Calculated properties

With PBE+D4, we obtain for ZnS (P63/mmc, No. 194) (remark: doubtful: it includes the strain energy of another functional's geometry) an energy of formation of -0.66 eV per atom. When ZnS (phase not stated) is measured, the formation enthalpy is -205.98 kJ/mol, or -1.0674 eV/atom (298.15 K).

Calculations on Ni3ISn2N (R3m, No. 160) (-1% uniaxial deformation along [1-100]) with MACE-MPA-0 (machine-learned potential) yield a volume of 17.3 Å³ per atom.

Calculations on Cs2PdI2F4 (C2/m) (+1% uniaxial strain along [010]) with HSE06@PBE yield a computed smallest direct gap of 1.305 eV.

With GGA-PBE, we obtain for CsKAgSbCl6 (P42/mmc, No. 131) (remark: doubtful: it includes the strain energy of another functional's geometry) an energy of formation of -1.38 eV per atom.

With GW (G0W0@PBE), we obtain for InAl2N3 (P3m1) (-4.5% biaxial strain in the (0001) plane) a computed smallest direct gap of 1.836 eV.

Calculations on ordered Sc0.5In0.5N (R-3m, No. 166) (-1.5% uniaxial deformation along [0001]) with GGA-PBE yield a static permittivity of 47.6.

With PBE0@PBE, we obtain for HfSnO4 (I-4, No. 82) a computed smallest direct gap of 6.222 eV.

With r2SCAN meta-GGA, we obtain for NaPbSi (P63/mmc, No. 194) a density of 6.115 g/cm³, a mean distance to the nearest neighbour of 3.001 Å, a lattice constant a of 5.084 Å, a lattice constant c of 6.268 Å and a mean distance from the Na site to its 14 nearest neighbours of 3.299 Å.

Calculations on ordered Hf0.25Ti0.75O2 (Cmmm, No. 65) (-1.5% uniaxial deformation along [010]) with GFN1-xTB (tight binding) yield a volume of 9.6 Å³ per atom.

Calculations on SbVS4 (P3m1, No. 156) (-3% (0001) biaxial strain) with PBE+D3(BJ) yield a strain normal to the (0001) plane of 1.811 %.

With GGA-PBE, we obtain for TiNb2V3Co6 (P63mc, No. 186) a largest spin moment on one atom of 1.320 μB.

With MACE-MPA-0 (machine-learned potential), we obtain for SrCaNb2O6 (P4/mmm, No. 123) a lowest optical phonon at the zone centre (negative if imaginary) of -124.8 cm⁻¹.

With DFT-LDA, we obtain for ZrNb5CN5 (P3m1) a computed band gap of 0.00 eV.

Calculations on InAlPSb (R3m, No. 160) with GGA-PBEsol (remark: without LO-TO splitting) yield a top optical phonon of 410 cm⁻¹.

Calculations on AuCuNiSn (F-43m, No. 216) with GGA-PBEsol yield a volume of 15.1 Å³ per atom.

Calculations on B1 ZnSe with PET-OMat-S (machine-learned potential) yield a volume of 19.5 Å³ per atom. As measured, ZnSe (F-43m) has a volume of 22.76 Å³/atom (diffraction).

With HSE06@PBE, we obtain for T1-phase NaNbO3 (Cmcm) (-4.5% biaxial strain in the (001) plane, other dimensions held) a computed band gap of 3.75 eV. Experiment gives unstrained NaNbO3 (perovskite, Pbcm) a band gap of 3.3 eV.

With r2SCAN meta-GGA, we obtain for fluorite-type SiO2 (Fm-3m, No. 225) (remark: doubtful: it includes the strain energy of another functional's geometry) an energy relative to the anatase structure of 1098 meV/atom.

With r2SCAN+D3(BJ)-ATM, we obtain for WS2 (P63/mmc, No. 194) a volume of 18.2 Å³ per atom. Experimentally, it has a volume of 17.68 Å³/atom (diffraction).

Calculations on ZnInAlO4 (Imma, No. 74) with GGA-PBEsol yield an energy of formation of -2.07 eV per atom.

Calculations on ScSnSe2I (I-4m2, No. 119) with revPBE yield a volume of 35.3 Å³ per atom.

With DFT-LDA, we obtain for Fe3Co3Si2 (R3m, No. 160) (-1.5% (0001) biaxial strain) (remark: doubtful) a density of states within about 0.2 eV of the Fermi level of 0.389 states/eV per atom and a spin polarisation near the Fermi level of 8.21 %.

With GGA-PBE, we obtain for Ni12PbSn3 (P4/mmm, No. 123) a largest spin moment on one atom of 0.000 μB.

Calculations on face-centered cubic Ni with GGA-PBEsol yield a bulk modulus of 232 GPa. In experiments on it, the bulk modulus is 180 GPa (fcc, approximate value).